Calculated properties

monoclinic ordered AlP₀.₄As₀.₆ in Cm, V_P[0] defect (site 1 of 2), 30-atom host supercell / GGA-PBEsol (remark: doubtful) / total spin moment per cell 0.333 μB / maximum atom-resolved spin moment 0.023 μB
hexagonal titanium(II) selenide (TiSe) in P6₃/mmc, Bᵢ[0] defect, Ti-rich environment, 36 atoms per supercell / r²SCAN (remark: doubtful: it includes the strain energy of another functional's geometry) / energy of formation 3.36 eV
Mo₃SeS₅, 2D form / HSE (remark: doubtful) / CBM depth below vacuum 3.77 eV
D019 Mg₀.₂₅Cd₀.₇₅ in P6₃/mmc, Pb_Cd defect, 1 of 18 replaced / AM05 (remark: doubtful: it includes the strain energy of another functional's geometry) / substitution energy 0.49 eV
cubic ordered Ba₀.₅Sr₀.₅Zr₀.₅Ti₀.₅O₃ in F4̄3m / rigid-ion Morse (force field) (remark: doubtful: the cell and its end members may not have kept one structure) / ΔH_mix relative to BaSrTi₂O₆ (I4mm) and BaSrZr₂O₆ (I4mm) -7.575 meV per atom
AlGaP2Se8 in C2, Cl substituting for Se (site 3 of 4), 12.5% Cl / PBE+D3(BJ) / total spin moment per cell 1 μB / maximum atom-resolved spin moment 0.137 μB
Sb₄AsTe₄Br, 2D form / r²SCAN (remark: doubtful) / VBM depth below vacuum 5.40 eV
tetragonal dibarium stannate (Ba₂SnO₄) in I4/mmm, Ga_Sn defect, 1 of 5 replaced / PET-OMat-S (machine-learned potential) / substitution energy 1.16 eV
tetragonal calcia (CaO) in I4/mmm, Na_Ca defect, +3% biaxial strain in the (001) plane, 1/16 doping / GGA-PBE / a 3.524 Å / c 4.743 Å / average nearest-neighbor distance at the 6-coordinate dopant site 2.545 Å / change in average atomic volume -0.152 %
NiAs-type SnCu (101̄0) in P6₃/mmc, slab thickness = 7.1 Å / GGA-PBEsol / electron work function 4.28 eV
orthorhombic ThGa in Pnma, V_Th[0] defect (site 2 of 2), 32-atom host supercell / r²SCAN+rVV10 / average DOS within approximately ±0.4 eV of the Fermi level 0.823 states/eV per atom
hexagonal YAuSn (101̄0) in P6₃mc, slab thickness = 4.1 Å / GGA-PBE / electron work function 4.32 eV
monoclinic ordered Hf₀.₂₅Ti₀.₂₅Zr₀.₅SiO₄ in C2 / GGA-PBE / calculated density 5.480 g/cm3 / mean NN distance 1.738 Å / a 6.680 Å / cell parameter along the b axis 10.55 Å / c 6.680 Å / β (conventional cell) 90.02 °
monoclinic ordered Sr₀.₂₅Ca₀.₇₅O in C2/m / MACE-MPA-0+D3(BJ) (machine-learned potential) / atomic volume 14.6 Å3/atom
orthorhombic PtSn₄ in Ccce / r²SCAN / a 6.463 Å / cell parameter along the b axis 11.47 Å / c 6.462 Å / calculated density 9.290 g/cm3 / mean NN distance 2.803 Å / shortest interatomic distance d_min 2.803 Å [measured: a = 6.421, b = 11.359, c = 6.377 Å (orthorhombic PtSn4 type, single crystal, 300 K, Ccca setting, single-crystal X-ray diffraction, on the paper's own axes)]
tetragonal PtPd₂ (0 0 1) in I4/mmm, slab thickness = 17.8 Å / WC (remark: doubtful: it includes the strain energy of another functional's geometry) / E_surf 1.91 J/m2
thortveitite-type cadmium diarsenate (1 1 0), slab thickness = 5.6 Å / GGA-PBEsol (remark: doubtful: it includes the strain energy of another functional's geometry) / E_surf 0.61 J/m2
tetragonal YInN₂ (1 1 0) in P4/mmm, slab thickness = 9.5 Å / GGA-PBEsol / mean NN distance 2.311 Å / z_max − z_min of the slab's atomic positions 7.166 Å / shortest interatomic distance d_min 2.276 Å
face-centered cubic nickel (1 1 0), slab thickness = 4.9 Å / GGA-PBE / net spin moment 0.69 Bohr magnetons per atom
monoclinic ordered Ge₀.₆Si₀.₄ in Cm, Sn_Ge defect (site 6 of 6), 1 of 18 replaced / PW91 / calculated max. energy gap near EF 0.494 eV / calculated energy of the lowest unoccupied state relative to the highest occupied state 0.494 eV [measured: Ge0.6Si0.4 (alloy, amorphous): optical gap 1.53 eV (film, hydrogenated (about 10 at.% H), E04 gap (absorption 10^4 cm-1), photothermal deflection spectroscopy)]
rhombohedral YSc₂GaN₄ in R3m, V_Y[0] defect, 32-atom host supercell / GGA-PBE / average outward displacement of the defect's nearest neighbors 0.120 Å / largest displacement magnitude among host-lattice atoms 0.139 Å
monoclinic Ni₃Te₂ in P2₁/m / r²SCAN / atomic volume 17.3 Å3/atom [measured: volume 17.41 Å³/atom (diffraction)]
WVS2Se2 in P3m1, Nb substituting for W, 1 in 4 / LDA / average DOS within approximately ±0.4 eV of the Fermi level 0.481 states/eV per atom / spin polarization near the Fermi level -9.64 % / total spin moment per cell 2.204 μB / maximum atom-resolved spin moment 0.530 μB
InCu3O2 in R-3m, (0001) surface, 6.5 Å film / GGA-PBEsol / VBM depth below vacuum 4.80 eV